Within DFT (PBEsol), GaAl2AsSb2 (Imm2) (at 6 GPa) is found to have a calculated energy gap of 0.6 eV. BAl3Sb4 (Pmm2) (at 4.5 GPa) was studied in DFT (PBEsol), where its volume per atom equals 22 A^3/atom. rhombohedral Au2N3I (R-3m, no. 166) was studied in SevenNet-l3i5 (machine-learned potential) (remark: doubtful: it relaxed to a cell whose proportions differ from the given one's by over 8%), where its volume per atom equals 17 A^3/atom. Within GFN1-xTB (tight binding), tetragonal GeSi2 (I-4m2, no. 119) (+2% uniaxial strain parallel to [001]) (remark: without LO-TO splitting) is found to have an ω_max(Γ) of 426 cm-1. Within PET-OMat-S (machine-learned potential), K2NiF4-type Sr2ZrO4 (4 GPa) is found to have a bulk modulus B of 135 GPa. Within DFT-LDA, tetragonal ordered Cs0.5Rb1.5HBr (I4/mmm, no. 139) is found to have an elastic stiffness coefficient c13 of 5.21 GPa, an elastic stiffness coefficient c33 of 41.95 GPa, an elastic stiffness coefficient c44 of 5.11 GPa, a ν_H of 0.285, a longitudinal wave speed c_L in a polycrystal of 2.972 km/s and a polycrystalline shear wave velocity of 1.631 km/s. tetragonal AgIn2 (I4/mmm, no. 139) (2 GPa) was studied in DFT (PBE), where its volume per atom equals 22 A^3/atom. As measured, AgIn2 (I4/mcm) at ambient pressure has a volume of 22.17 Å³/atom (diffraction). Within DFT (PBE), a sheet of Sb4SeTe5 (+0.5% biaxial strain in its plane) (remark: without LO-TO splitting) is found to have an ω_max(Γ) of 173 cm-1. Within MACE-MPA-0+D3(BJ) (machine-learned potential), InGaPAs (Pmm2) (+1.5% biaxial strain in the (001) plane) (remark: without LO-TO splitting) is found to have an ω_max(Γ) of 314 cm-1. Within PBE+D3(BJ), tetragonal gadolinium oxybromide (P4/nmm, no. 129) is found to have a softest optical mode frequency at q = 0 (negative if unstable) of 78.01 cm-1. monoclinic NaOH (P21/m) was studied in DFT (PBEsol), where its lattice parameter a equals 3.416 angstrom, its length of lattice vector b equals 3.380 angstrom, its lattice parameter c equals 5.688 angstrom, its calculated density equals 2.114 g/cm3, its average nearest-neighbor distance equals 1.427 angstrom and its conventional unit-cell parameter β equals 106.9 °. Measurements on NaOH (Cmcm) find a density of 2.03 g/cm³. rhombohedral GeSn2N4 (R3m, no. 160) was studied in SevenNet-0 (machine-learned potential), where its formation energy equals 0.1 eV/atom. orthorhombic TiMnO4 (Cmmm, no. 65) was studied in DFT (PBE), where its maximum local spin moment equals 2.677 μB. Within optB88-vdW, cubic CuCd (Pm-3m, no. 221) (biaxially strained by +0.5% in the (001) plane) is found to have a softest optical mode frequency at q = 0 (negative if unstable) of 146.5 cm-1. A 2D sheet of CdH2O2 was studied in DFT (PBEsol), where its E_vac − E_CBM equals 2.1 eV. Within MACE-MPA-0 (machine-learned potential), trigonal HgSiBi2 (P3m1, no. 156) is found to have an elastic stiffness coefficient c44 of 3.36 GPa, a ν_H of 0.453, a longitudinal wave speed c_L in a polycrystal of 2.057 km/s, a polycrystalline shear wave velocity of 0.601 km/s and a Debye temperature derived from elastic moduli of 61.77 K. 2H-silicon carbide (P63mc, no. 186) (wurtzite input cell) was studied in MEAM (force field), where its bulk modulus B equals 229 GPa. In experiments on SiC (cubic, F-43m), the bulk modulus is 210 GPa (293 K, polycrystal average from single-crystal data). Within DFT (r2SCAN), orthorhombic Fe3Ni3Si2 (Pmmm, no. 47) is found to have a magnetic moment of 1.0 μ_B/atom. tetragonal YMnF6 (P42/mcm, no. 132) was studied in PBE+U, where its calculated gap between occupied and unoccupied bands at the sampled k-points (may overestimate the band gap, reported as 0 below 0.1 eV) equals 1.75 eV. Within MACE-MPA-0 (machine-learned potential), rhombohedral ScLuO3 (R-3c, no. 167) is found to have a Hill-averaged shear modulus G_H of 57.45 GPa, a Young's modulus (Voigt–Reuss–Hill average) of 151.1 GPa, an elastic stiffness coefficient c11 of 280.0 GPa, an elastic stiffness coefficient c12 of 174.7 GPa, an elastic stiffness coefficient c13 of 74.40 GPa and an elastic stiffness coefficient c33 of 142.8 GPa. Within WC, rhombohedral LiAgNb2O6 (R3, no. 146) is found to have a direction-averaged hole mass m_h (harmonic mean) of 2.223 m₀. Within GFN1-xTB (tight binding), zincblende germanium carbide (F-43m, no. 216) (+1.2% uniaxial strain parallel to [111]) is found to have a softest optical mode frequency at q = 0 (negative if unstable) of 582.5 cm-1. Within DFT (PBE), CaS3 (Pmm2) is found to have a formation energy of -0.8 eV/atom. Within DFT (PBEsol), In2NP (P-3m1) is found to have a volume per atom of 16 A^3/atom. Within HSE06@PBE, tetragonal GeWO5 (I4mm, no. 107) is found to have a calculated E_g^dir of 4.012 eV. Within DFT (PBEsol), monoclinic TaNbO5 (P2/m, no. 10) (biaxially strained by -0.5% in the (010) plane) is found to have a volume per atom of 12 A^3/atom. silicon-XII (+1% strain along the [0001] axis, no transverse cell relaxation) was studied in Stillinger-Weber (force field), where its softest optical mode frequency at q = 0 (negative if unstable) equals 120.5 cm-1. Within PBE+D3(BJ), trigonal NbWS3Se (P3m1, no. 156) (-2% uniaxial strain parallel to [11-20]) is found to have a lattice parameter a of 3.256 angstrom, a lattice parameter c of 12.15 angstrom, a calculated density of 6.812 g/cm3, an average nearest-neighbor distance of 2.448 angstrom, a shortest Nb–neighbor distance in the first coordination shell of 2.448 angstrom and a distance from niobium to the furthest atom in its first coordination sphere of 2.462 angstrom. WMoO6 (P21) was studied in HSE06@PBE, where its calculated energy gap equals 2.9 eV. rocksalt cadmium sulfide (Fm-3m, no. 225) (biaxially strained by +1.5% in the (001) plane) was studied in DFT (PBEsol), where its calculated density equals 5.962 g/cm3, its average nearest-neighbor distance equals 2.674 angstrom, its shortest Cd–neighbor distance in the first coordination shell equals 2.674 angstrom, its distance from cadmium to the furthest atom in its first coordination sphere equals 2.743 angstrom and its lattice strain Δd/d_0 of the (001) planes equals -1.078 %. In the lab, unstrained CdS (greenockite, P63mc) shows a density of 4.8261 g/cm³ (X-ray). Within revPBE, W2Ta2SSe7 (P3m1) is found to have an average DOS within approximately ±0.4 eV of the Fermi level of 0.359 states/eV per atom. rhombohedral La2NP (R-3m, no. 166) (under biaxial strain of +1% in the (0001) plane, other dimensions fixed) was studied in PET-OMAD-S (machine-learned potential), where its energy relative to the unstrained structure equals 2.886 meV per atom and its average in-plane stress (tensile positive) equals 2.020 GPa.